With DFT-PBEsol, we obtain for NiCoPd₂O₄ [P2/m, monoclinic] (ε_[001] = -3%, uniaxial) a near-Fermi-level density of states (DOS, window half-width ≈ 0.2 eV) of 0.518 states/eV per atom, a degree of spin polarisation around E_F of 53.64 %, a largest local spin magnetic moment μ_spin of 0.622 μB, a strain energy of 9.661 meV/atom and a uniaxial stress (tension positive) of -9.561 GPa.

Calculations on NiIrSr₂O₆ [I4/m, tetragonal] with optB88-vdW yield a net magnetic moment μ of 0.43 μB per atom.

With BLYP+D3, we obtain for Ca2BrI3 [P3m1] (remark: without LO-TO splitting) a top zone-centre optical mode of 226 cm⁻¹.

Calculations on HfSSe [P3m1, trigonal] (sheared by +2.25% between the [1-100] and [0001] axes) with GW (G0W0 from PBE) yield a theoretical minimum direct band gap of 2.348 eV.

Calculations on InTe [P6₃/mmc, hexagonal] with rev-vdW-DF2 yield a Hill-averaged shear modulus G_H of 11.81 GPa, a Young's modulus E in the Hill approximation of 29.91 GPa, an elastic stiffness c11 of 50.05 GPa, an elastic stiffness c12 of 15.56 GPa and an elastic stiffness c13 of 9.60 GPa.

With DFT-PBE, we obtain for Al₂Ga₂GeO₈ [Cm, monoclinic] (ε_[001] = +2%, uniaxial) a theoretical minimum direct band gap of 2.896 eV.

Calculations on ordered Zr₀.₅Ti₀.₅S₂ [P-4m2, tetragonal] with HSE06+D3(BJ) yield a theoretical band-gap energy of 1.06 eV.

Calculations on Pb₃V [Pm-3n, cubic] with DFT-PBE yield a near-Fermi-level density of states (DOS, window half-width ≈ 0.2 eV) of 0.820 states/eV per atom, a degree of spin polarisation around E_F of 21.56 % and a largest local spin magnetic moment μ_spin of 2.636 μB.

Calculations on GeTiO3 [R-3] (-1% biaxial strain in the (0001) plane) with vdW-DF2 yield an orientationally averaged effective hole mass (harmonic average) of 0.795 m_0, a strain energy of 1.380 meV/atom and an average in-plane normal stress (+ tensile, − compressive) of -2.064 GPa.

With DFT (r2SCAN), we obtain for SnAl₂ [I4/mmm, tetragonal] (in the Al₂Pb lattice) an average v_F of 12.65 10⁵ m/s.

With DFT-PBE, we obtain for Si₂C [P-3m1, trigonal] a cell parameter a of 3.541 Å, a c lattice constant of 8.513 Å, a crystal density of 2.449 g/cm3 and a mean distance to the closest neighbouring atom of 2.006 Å.

Calculations on Nb₂CaSrO₆ [Fm-3m, cubic] with DFT (r2SCAN) (remark: doubtful: it includes the strain energy of another functional's geometry) yield a ΔE_f of -3.08 eV/atom.

With DFT-PBEsol, we obtain for TiCo₂MnO₆ [R3, rhombohedral] a theoretical band-gap energy of 0.00 eV.

With optB88-vdW, we obtain for HfZrO4 [I41/a] (+0.8% uniaxial strain along [001]) an electron effective mass m* of 0.87 m_0.

Calculations on InAlSe₂Te [R3m, rhombohedral] with vdW-DF-C09 yield a ΔE_f of -0.54 eV/atom.

With CHGNet 0.3.0+D3(BJ) (machine-learned potential), we obtain for GaYBa₂Te₅ [Cmc2₁, orthorhombic] (ε_[001] = -1.2%, uniaxial) a volume of 33.9 Å³/atom. When unstrained GaYBa2Te5 (Cmc21) is measured, the volume is 34.73 Å³/atom (153 K, diffraction).

Calculations on face-centered cubic Au with revPBE yield a volume of 18.2 Å³/atom. In experiments on it, the volume is 16.88 Å³/atom (293 K, diffraction).

With DFT (r2SCAN), we obtain for V₃ScAs₅ [P-62m, hexagonal] (at 6 GPa) a net magnetic moment μ of 0.34 μB per atom.

With PBE+D3, we obtain for Zn₂PbMgTe₄ [P-4m2, tetragonal] an orientationally averaged effective hole mass (harmonic average) of 0.695 m_0.

With WC, we obtain for NiMn [P-6m2] (remark: not the ground state; doubtful) a theoretical band-gap energy of 0.00 eV. As measured, NiMn (L1_0, P4/mmm) has a band gap of 0 eV (a metal, no gap).

Calculations on MgCuP [Pnma] with DFT (r2SCAN) (remark: doubtful: it includes the strain energy of another functional's geometry) yield a ΔE_f of -0.51 eV/atom.

With PET-OMat-S (machine-learned potential), we obtain for Al₃Ga₃P₅Sb [P3m1, trigonal] a lowest optical phonon frequency at Γ (imaginary shown as negative) of 41.60 cm⁻¹.

Calculations on NbCrPbSrO₆ [F-43m, cubic] with hybrid DFT (HSE06) yield a largest local spin magnetic moment μ_spin of 2.829 μB.

With DFT-PBEsol, we obtain for Pb₃Mg₂S₄Se [Imm2, orthorhombic] (biaxially strained by +2% in the (001) plane) an electron effective mass m* of 0.24 m_0.